According to PET-OMat-S (machine-learned potential), NiAs-type BaO (uniaxially strained by +1.2% along [1-100]) has a wavenumber of the lowest-lying optical phonon at the Brillouin zone centre (negative if imaginary) of 77.11 1/cm. According to r2SCAN+D3(BJ), AgAuBr2Cl2 (space group P-1, triclinic) (biaxial ε∥ = -3%, (001) plane) has a maximum distance from Au to its first-shell neighbors of 2.458 Å and a strain along the (001) plane normal of 3.380 %. At the PET-OMat-S (machine-learned potential) level, SrYPb4 (space group I-4m2, tetragonal) shows a formation energy of -0.2 eV per atom. At the r2SCAN level, B19 CdAu (space group Pmma, orthorhombic) shows a density of states within about 0.2 eV of the Fermi energy of 0.281 states/eV per atom, an avg. Fermi velocity vF of 12.88 10⁵ m/s, an orientationally averaged unscreened plasma frequency of 8.980 eV and an orientation-averaged ρλ product of 9.063 10⁻¹⁶ Ω m². According to r2SCAN, LaInSe2 (space group R-3m) (on the lattice of YInSe2) has a calculated energy band gap of 0.8 eV. According to r2SCAN+rVV10, Ta2GeSi3 (space group C2, monoclinic) has a density of states within about 0.2 eV of the Fermi energy of 0.248 states/eV per atom. According to r2SCAN+D3(BJ)-ATM, ZnN6 (space group C2, monoclinic) (remark: doubtful) has an electron band mass of 1.44 m_e. At the r2SCAN level, Ca6SeS5 (space group C2/m, monoclinic) shows a formation energy of -2.4 eV per atom. At the r2SCAN+D4 level, RbMg4Sb3 (space group P4/mmm, tetragonal) (remark: doubtful: it includes the strain energy of another functional's geometry) shows a formation energy of -0.6 eV per atom. According to r2SCAN, Ag2CdHfS2Te2 (space group Fmm2, orthorhombic) has a direction-averaged hole mass mh (harmonic mean) of 0.592 m_e. At the PET-MAD-S 1.6+D3(BJ) (machine-learned potential) level, AgInCl4 (space group I-4, tetragonal) (pressurized to 6 GPa) shows a wavenumber of the lowest-lying optical phonon at the Brillouin zone centre (negative if imaginary) of 32.91 1/cm. According to PET-OMAD-S (machine-learned potential), L12 Au3Cu (uniaxially strained by -4.5% along [111]) (remark: without LO-TO splitting) has a highest Γ-point phonon frequency of 179 1/cm. According to r2SCAN, Pt4Pd6LiCu (space group I4/mmm, tetragonal) has a density of states within about 0.4 eV of the Fermi energy of 1.234 states/eV per atom. According to rev-vdW-DF2, cubic Hf3N4 has a calculated energy band gap of 1.1 eV. In the lab, Hf3N4 (I-43d) shows a band gap of 2.05 eV (soft X-ray absorption and emission spectroscopy). According to MS0, MgS2 (space group R-3m, rhombohedral) has a mean atomic volume of 20 Å3/atom. At the SG4 level, MgZnTe2 (space group I-42d, tetragonal) (biaxially strained by +1% in the (110) plane, cell otherwise fixed) shows an elastic strain energy of 1.680 meV per atom and a direction-averaged in-plane stress σip (positive for tension) of 0.932 GPa. At the HISS level, Ag2Al3 (space group I4/mmm, tetragonal) (keeping the Ru2Al3 lattice) shows a density of states within about 0.2 eV of the Fermi energy of 0.343 states/eV per atom. At the LDA level, ZnHfS3 (space group R-3c, rhombohedral) shows a direction-averaged hole mass mh (harmonic mean) of 0.321 m_e, a G_VRH of 36.55 GPa, a polycrystalline Young's modulus (Hill) of 98.56 GPa, an ω_max(Γ) of the simulation cell of 416.1 1/cm, a Poisson's ratio from the Hill-averaged bulk and shear moduli of 0.348 and a longitudinal acoustic velocity (polycrystalline average) of 5.227 km/s. According to optB88-vdW, beta-TaNO (space group P21/c) has a calculated minimum direct band gap of 2.102 eV. When TaNO (P21/c) is measured, the smallest direct gap is 2.67 eV (powder, optical). At the PET-OMat-S (machine-learned potential) level, Fe2Rh4SnPb (space group Cmmm, orthorhombic) shows a formation energy of -0.1 eV per atom. At the PBEsol level, K2TlGaSe6 (space group Cm) shows a mean atomic volume of 28 Å3/atom. At the PBEsol level, CaAgGa3 (space group I-4m2, tetragonal) (keeping the CaMgGa3 lattice) shows a density of states within about 0.2 eV of the Fermi energy of 0.355 states/eV per atom, an orientationally averaged unscreened plasma frequency of 5.511 eV, an in-plane Drude plasma frequency of 5.594 eV, an unscreened plasma frequency along c of 5.341 eV, an orientation-averaged ρλ product of 13.74 10⁻¹⁶ Ω m² and an in-plane ρλ product of 13.19 10⁻¹⁶ Ω m². According to SCAN+rVV10, NaKF2 (space group R-3m) has a mean atomic volume of 15 Å3/atom. According to DD-RSH-CAM, RbMgAuSe2 (space group P2/c, monoclinic) has a calculated energy band gap of 3.9 eV.